| Compound | Space group | System | Method | Remark | Result | measured |
|---|---|---|---|---|---|---|
| Eu-Sm-Al compound Eu2SmAl | #74 | - | PBE+U | - | formation energy from the elements -0.05 eV per atom | - |
| Sr-Ga compound SrGa2 | #191 | under uniaxial strain of +0.8% in the [1-100] direction | DFT-PBEsol | - | atomic volume 25.4 Å³/atom | - |
| potassium lanthanum tin oxide KLaSn2O6 | #123 | biaxially strained by +3% in the (001) plane | HSE06@PBE | - | theoretical minimum direct band gap 3.237 eV | - |
| BaSnPb2O6 | P4/mmm | on the lattice of BaSnZr2O6 | DFT-PBEsol | doubtful | DOS within ~0.2 eV of EF 0.069 states/eV per atom | - |
| SnGeSe2 | #26 | under uniaxial strain of -2% in the [100] direction | rev-vdW-DF2 | - | hole effective mass (harmonic mean over directions) 0.357 m_e; elastic strain energy 1.524 meV per atom; σ (uniaxial, tension positive) -0.961 GPa | - |
| PbSnO2S | Amm2 | - | DFT-r2SCAN | doubtful | DOS within ~0.2 eV of EF 0.039 states/eV per atom | - |
| ZnGeN2 | #46 | - | PET-MAD-S 1.6 (machine-learned potential) | - | atomic volume 13.4 Å³/atom | ZnGeN2 (Pna21): volume = 11.40 Å³/atom (diffraction) |
| Sb2Se3 | #12 | - | DFT (LDA) | - | atomic volume 25.2 Å³/atom | Sb2Se3 (Pnma): volume = 27.09 Å³/atom (diffraction) |
| calcium cadmium phosphide CaCd2P2 | #164 | - | GW (G₀W₀@PBE) | - | theoretical minimum direct band gap 1.436 eV | band gap = 1.58 eV (powder, photoluminescence) |
| A15 V3Ga | Pm-3n | - | CHGNet 0.3.0 (machine-learned potential) | - | atomic volume 13.7 Å³/atom | - |
| W4Se5Te3 | P3m1 | +0.75% biaxial strain in the (0001) plane | PBE+D3(BJ) | doubtful: the gap is so narrow that the bands may be crossed or inverted | theoretical minimum direct band gap 0.504 eV | - |
| zincblende SnGe | - | [111] axis strained by +1%, remaining dimensions unchanged | CHGNet 0.3.0 (machine-learned potential) | - | elastic strain energy 0.362 meV per atom; σ (uniaxial, tension positive) 0.408 GPa | - |
| C14 Laves phase TiFe2 | - | under uniaxial strain of +1.2% in the [0001] direction | DFT-r2SCAN | doubtful | net magnetic moment μ 1.12 μ_B/atom | - |
| Ru3AuAlB7 | Pm | +1% biaxial strain in the (001) plane | DFT-PBEsol | doubtful | elastic strain energy 1.992 meV per atom | - |
| Nb2S3Se | #156 | P3m1-ordered, unlike-pair fraction 20% | DFT (LDA) | doubtful | DOS within ~0.4 eV of EF 0.686 states/eV per atom | - |
| Zn4SSe3 | #160 | - | MACE-MPA-0+D3(BJ) (machine-learned potential) | - | atomic volume 22.0 Å³/atom | - |